sodium yttrium oxide (NaYO2) (R-3m) by GW (G0W0@PBEsol) -> computed smallest direct gap 6.257 eV
VP4 (C2/c) by TM -> density of states within about 0.2 eV of the Fermi level 0.470 states/eV per atom
IrIn2BiO8 (Cmmm), biaxial ε_∥ = +0.8%, (001) plane by HSE06 -> largest spin moment on one atom 1.215 μB
RbHg2AlTe4 (I222) by HSE06 -> computed smallest direct gap 2.094 eV, hole mass (harmonic mean over directions) 1.057 m_e
Ti4Se3Te5 (Cm), on the lattice of Mo4Se3Te5 by rev-vdW-DF2 -> computed band gap 0.0 eV
Sn2PtS6 (C2/m), -1.5% (001) biaxial strain, out-of-plane dimension fixed by HSE06+D3 -> computed band gap 2.3 eV
tetragonal silver indium diselenide, +0.8% axial strain in the [001] direction by rSCAN -> volume 28 Å³/atom; vs measured: unstrained AgInSe2 (I-42d): volume = 27.27 Å³/atom (diffraction)
MgZrF6 (P4/mmm) by SevenNet-0 (machine-learned potential) -> volume 17 Å³/atom
TiHf2NbO8 (Cm), +2.4% axial strain in the [001] direction by r²SCAN (remark: doubtful: the average over energy may be far from the value at the Fermi level itself, and can even change the other way) -> density of states within about 0.4 eV of the Fermi level 0.505 states/eV per atom
Cd6TiO8 (Fm-3m), at 4 GPa by WC -> computed band gap 0.2 eV
Bi2OSe2 (P4/nmm), at 2 GPa by HSE12s -> computed smallest direct gap 1.066 eV
Zr3ReAl3Si2 (P-62m) by HSE06 -> density of states within about 0.2 eV of the Fermi level 0.423 states/eV per atom, shear modulus (Hill average) 89.53 GPa, Young's modulus (Hill average) 218.3 GPa, elastic constant C11 220.8 GPa, elastic constant C12 60.97 GPa, elastic constant C13 88.06 GPa
alpha-N (Pa-3) by LDA (remark: doubtful) -> hole mass (harmonic mean over directions) 5.896 m_e
Rb2SrSn2S4 (C2/m), +1% biaxial strain in the (001) plane by GGA-PBEsol -> energy relative to the unstrained cell 0.882 meV/atom, mean in-plane stress, positive in tension 0.516 GPa
C32H34N2O2S2 (P-1), at 4.5 gigapascals by r2SCAN+D3(BJ) -> computed band gap 0.9 eV
YRu4Si6 (I-42m) by PET-OMat-S (machine-learned potential) -> energy of formation -0.5 eV/atom
α′-CoFe by MACE-MPA-0 (machine-learned potential) -> volume 12 Å³/atom; vs measured: volume = 11.66 Å³/atom (diffraction)
ordered In0.5Al0.5Te (R-3m) by MS2 -> density of states within about 0.2 eV of the Fermi level 0.187 states/eV per atom, mean Fermi velocity 6.993 10⁵ m/s
tetragonal Mo2B (I4/mcm) by rev-vdW-DF2 -> volume 12 Å³/atom; vs measured: volume = 12.15 Å³/atom (diffraction)
HfV2In (P4/mmm), in the unit cell of HfZr2In by SCAN -> density of states within about 0.2 eV of the Fermi level 0.846 states/eV per atom, spin polarisation near the Fermi level -48.28 %, largest spin moment on one atom 2.058 μB
La4Ru4AlGa (C2) by GGA-PBEsol -> lattice constant a 10.08 Å, lattice constant b 5.615 Å, lattice constant c 7.919 Å, density 8.276 g/cm³, mean distance to the nearest neighbour 2.650 Å, β of the conventional cell 108.9 °
Cs6H2ClF3 (Cm) by r2SCAN+D3(BJ) -> energy of formation -1.9 eV/atom
MoRu (R-3m), in the unit cell of MoAg by HSE06 -> computed band gap 0.0 eV; vs measured: unstrained Mo0.5Ru0.5 (alloy): band gap = 0 eV (a metal, no gap)
Nb2TaC2 (C2/c) by HSE06 -> lowest optical phonon at the zone centre (negative if imaginary) 147.7 cm⁻¹